How well do first-principles methods describe HoTe2O5Cl (P-1)?

Volume
- lab: 16.47 Å³/atom (diffraction)
- calculated, r2SCAN+rVV10: 16.18 Å³/atom